First-principles data

Crystal & Space group & Case & experiment & Method & V/N [Å3/atom] \\
\hline
InB3N4 & P-43m & - & - & GGA-PBEsol & 8 \\
L12 YPt3 & Pm-3m & - & volume = 16.84 Å³/atom (diffraction) & GGA-PBE & 17 \\
BN & F-43m & -2.4% uniaxial strain along [110] & unstrained BN (F-43m): volume = 5.91 Å³/atom (diffraction) & TPSS & 6 \\
face-centered cubic platinum & - & -3% (001) biaxial strain & unstrained Pt (Fm-3m): volume = 15.09 Å³/atom (diffraction) & GFN1-xTB (tight binding) & 17 \\